Q: What does GGA-PBE give for NNbO (space group I41md) (at 8 GPa)?
A: The lattice constant a is 3.909 Å, the lattice constant c is 10.05 Å, the density is 5.317 g/cm³, the mean distance to the nearest neighbour is 1.929 Å, the shortest distance from O to its first shell of neighbours is 1.960 Å and the longest distance from O to its first shell of neighbours is 1.960 Å.

Experimentally, CrCsF4 (P-62m) has a = 9.65, c = 3.857 Å (293 K, diffraction).
Task: estimate the PBE+U result for CrCsF4 (space group P-62m).
Answer: lattice constant a 9.834 Å and lattice constant c 3.966 Å

Q: What does GGA-PBEsol give for AlTaS4 (space group Cmmm) (-2% uniaxial strain along [100])?
A: The lattice constant a is 7.850 Å, the lattice constant b is 8.447 Å, the lattice constant c is 3.463 Å, the density is 4.862 g/cm³, the mean distance to the nearest neighbour is 2.359 Å and the shortest distance from S to its first shell of neighbours is 2.303 Å.

Task: estimate the r2SCAN meta-GGA result for Na2O3Zn2 (space group P21/c) (-1.2% biaxial strain in the (100) plane).
Answer: lattice constant a 5.806 Å, lattice constant b 5.805 Å, lattice constant c 5.852 Å, density 4.256 g/cm³, mean distance to the nearest neighbour 2.039 Å and shortest distance from Zn to its first shell of neighbours 1.939 Å

Q: What does PBE+U give for LiO6V2Zn (space group R3)?
A: The lattice constant a is 5.036 Å and the lattice constant c is 14.06 Å.

In experiments on GeHfNi (Pnma), a = 6.5, b = 3.81, c = 7.29 Å (quoted from experiment, on the paper's own axes).
Q: What does GGA-PBE give for GeHfNi (space group Pnma)?
A: The lattice constant a is 6.517 Å, the lattice constant b is 3.873 Å and the lattice constant c is 7.321 Å.

Task: estimate the GGA-PBEsol result for GeS4SbY (space group I-4m2) (at 2 GPa).
Answer: lattice constant a 5.373 Å, lattice constant c 10.60 Å, density 4.469 g/cm³, mean distance to the nearest neighbour 2.652 Å, shortest distance from Ge to its first shell of neighbours 2.606 Å and longest distance from Ge to its first shell of neighbours 2.687 Å

Task: estimate the r2SCAN meta-GGA result for Ge2IrPt (space group Pmn21) (at 6 GPa).
Answer: lattice constant a 3.638 Å, lattice constant b 5.515 Å, lattice constant c 6.159 Å, density 14.31 g/cm³, mean distance to the nearest neighbour 2.457 Å and shortest distance from Ir to its first shell of neighbours 2.468 Å